First-principles data

## Ti6TaAl5 in Cmmm
r2SCAN results
N(E) within ~0.4 eV of EF: 0.775 states/eV per atom

## CdZnPbO4 in P2/m
MACE-MPA-0 (machine-learned potential) results
remark: without LO-TO splitting
highest-frequency Γ mode without LO–TO splitting: 576 cm-1

## Mn3Hg3S4Te2 in P3m1, on the lattice of Zn3Hg3S4Te2
PBEsol results
N(E) within ~0.4 eV of EF: 0.332 states/eV per atom
spin polarisation near the Fermi level: -58.01 %
maximum spin magnetic moment on a single atom: 4.277 μ_B

## Mg2LaAs2 in P-3m1, +1.5% biaxial strain in the (0001) plane
PBEsol results
cell volume per atom: 24 Å3/atom

## Al5NP2As2 in R3m
PET-OMAD-S (machine-learned potential) results
heat of formation: -0.5 eV per atom

## AlB2-type MgB2 in P6/mmm
LDA results
cell volume per atom: 9 Å3/atom
expt.: volume 9.68 Å³/atom (diffraction)

## NbCu2CoAl2 in Pmma, ε = +2% along [010], all other strain components zero
r2SCAN results
⟨dNN⟩: 2.504 angstrom
smallest first-neighbour distance of copper: 2.461 angstrom
longest Cu bond length in the first coordination shell: 3.033 angstrom

## Ti2Ni4ZnAl in P-3m1, -1.2% uniaxial strain along [1-100]
r2SCAN results
cell parameter a: 3.960 angstrom
lattice constant c: 7.564 angstrom
calculated density: 6.782 g/cm3
⟨dNN⟩: 2.420 angstrom
smallest first-neighbour distance of zinc: 2.381 angstrom
longest Zn bond length in the first coordination shell: 2.396 angstrom

## Sr2CoBiO6 in I4/m
PBEsol+SOC results
net magnetization: 0.1 μB per atom

## RbKHgSb in P63mc
HSE06 results
remark: doubtful: it includes the strain energy of another functional's geometry
heat of formation: -0.3 eV per atom

## BaAg2Ga3 in P6/mmm
PBEsol results
heat of formation: -0.3 eV per atom

## MgRh6Cu in C2/m
PET-OMat-S (machine-learned potential) results
heat of formation: -0.1 eV per atom